Simulation summary

Hf3ZrO8 in Amm2, neutral Hf vacancy (site 2 of 2), 24-atom cell, from the pure elements; DFT (PBE); formation energy 16.8 eV
ordered In0.5Ga0.5N in R3m, #160, (11-20) facet, t_film = 6.8 Å; PET-OMat-S+D3(BJ) (machine-learned potential); surface energy γ 1.6 J m⁻²
Bi1 Sb1 Sn1 Te4, neutral Sb-site vacancy in a sheet, supercell of 28 atoms; DFT (PBEsol) (remark: doubtful: the moment doesn't fit the electron count, so bands are partly filled on this k-mesh); M_tot per cell 0.776 μB; largest on-site spin moment 0.083 μB
Co3 Ni2 Si10 in Immm, #71; r²SCAN+rVV10; near-Fermi-level density of states (DOS, window half-width ≈ 0.4 eV) 0.204 states/eV per atom
Pb2SnSe2Te in Imm2, (010) surface, 6.2 Å film; DFT (PBEsol); surface energy γ 0.2 J m⁻²
pyrite CoS2; DFT (PBEsol); near-Fermi-level density of states (DOS, window half-width ≈ 0.4 eV) 0.577 states/eV per atom; spin polarisation near the Fermi level 22.81 %; largest on-site spin moment 0.701 μB; vs expt.: ordered moment 0.9 μB (pyrite, for Co, 2 K)
HfTaSe2Te2 in Pm, sheet, 2 layers; PBE+D3(BJ); average nearest-neighbor distance 2.683 Å; thickness d from the bottommost to the topmost atom 9.880 Å; mean interlayer spacing ⟨d⟩ 6.399 Å
Ge2 P3 Si1 in Cm, #8, nanosheet, 2 layers thick; HSE06@PBE; conduction band minimum below the vacuum level 3.8 eV